Compound	Space group	Case	Functional	V/N [Å^3/atom]	measured
orthorhombic tridymite (SiO2)	C2221	at 1.5 GPa	non-SCC DFTB (tight binding)	13	SiO2 (C2221) at ambient pressure: volume = 15.08 Å³/atom (diffraction)
Cu1 Lu1 Si1	P6_3mc	-	r2SCAN	17	Cu1 Lu1 Si1 (P63/mmc): volume = 17.33 Å³/atom (diffraction)
CaPdIn5	P4/mmm	-	r2SCAN+SOC	24	-
D022 niobium trialuminide	-	-	revTPSS	16	-